Calculated properties

r²SCAN+U predicts that Mn4O5(OH)3 (Pm) has a density ρ of 4.16 g cm⁻³ and an energy above the convex hull of competing phases of 29 meV atom⁻¹.
r²SCAN gives Cd2Fe(CN)6 (No. 162) a density ρ of 3.33 g cm⁻³, an energy above the convex hull of competing phases of 177 meV atom⁻¹ and a crystal binding energy relative to isolated atoms of 5.27 eV per atom.
HSE gives RbLu2ScO5 (No. 187) a calculated minimum vertical gap between the valence and conduction bands of 4.96 eV.
GGA-PBE gives Sr2MnPtO6 (No. 87) a largest site-resolved magnetic moment of 2.48 Bohr magnetons, a magnetic polarization J of 0.00 T, an abs((N_↑ − N_↓)/(N_↑ + N_↓)) at E_F of 0.0 % and a min(E_non-FM) − E_FM of -2 meV per magnetic atom.
r²SCAN+rVV10 gives Pb2PuO4 (P4/nmm) a calculated band gap E_g of 1.33 eV.
HSE gives CsBrF (No. 139) a calculated band gap E_g of 3.86 eV.
r²SCAN gives RhSn4 (No. 229) a volume per atom of 25.2 Å³ per atom.
r²SCAN+rVV10 gives CsTaB2O6 (No. 31) an enthalpy of formation of -2.82 eV per atom.
GGA-PBE predicts that LaMgPd2 (No. 225) has a volume per atom of 21.5 Å³ per atom.
r²SCAN gives SrFeON (No. 24) a density ρ of 4.91 g cm⁻³, an energy above the convex hull of competing phases of 208 meV atom⁻¹ and a crystal binding energy relative to isolated atoms of 4.87 eV per atom.
r²SCAN predicts that thallium(I) selenite (No. 8) has a density ρ of 7.03 g cm⁻³, an energy above the convex hull of competing phases of 7 meV atom⁻¹ and a crystal binding energy relative to isolated atoms of 3.43 eV per atom.
r²SCAN+U gives Ca7Fe2O10 (No. 166) a total magnetic moment per atom of 0.00 μ_B/atom.
GGA-PBEsol gives ScCoH6 (No. 216) an enthalpy of formation of -0.37 eV per atom.
r²SCAN gives cubic double perovskite Ba2CaOsO6 (remark: the magnetic order is undecided) a total magnetic moment per atom of 0.20 μ_B/atom.
GGA-PBE gives Bi2O3 (Cmc21) a volume per atom of 17.0 Å³ per atom. As measured, Bi2O3 (P-421c) has a volume of 16.91 Å³/atom (diffraction).
r²SCAN predicts that monoclinic rhenium dioxide (No. 14) has a largest site-resolved magnetic moment of 0.71 Bohr magnetons, a magnetic polarization J of 0.00 T, an abs((N_↑ − N_↓)/(N_↑ + N_↓)) at E_F of 0.0 % and a min(E_non-FM) − E_FM of -27 meV per magnetic atom.
r²SCAN predicts that Na2MnP (No. 129) has a density ρ of 2.39 g cm⁻³, an energy above the convex hull of competing phases of 43 meV atom⁻¹, a crystal binding energy relative to isolated atoms of 2.68 eV per atom and a N(E_F) of 0.16 per eV per atom.
r²SCAN gives BiPd6Te3 (No. 12) an enthalpy of formation of -0.33 eV per atom.
DD-r²SCANH with spin-orbit coupling predicts that CaSnSiO5 (No. 15) has a calculated band gap E_g of 7.10 eV.
r²SCAN gives Ni6CuAl (No. 123) a volume per atom of 10.8 Å³ per atom.
r²SCAN+rVV10 predicts that GdThO2N (No. 156) has an enthalpy of formation of -3.16 eV per atom.
r²SCAN+rVV10 gives N2O4 (P21/c) a G of 7 GPa and an elastic modulus of 18 GPa.
r²SCAN+rVV10 predicts that Co3Ni2Rh (No. 189) has a lowest Γ-point optical vibrational wavenumber of 160 cm^-1 and a frequency of the highest optical mode at q = 0 neglecting LO–TO splitting of 296 cm^-1.
GGA-PBE gives KNaCdTe2 (No. 2) a G of 6 GPa and an elastic modulus of 15 GPa.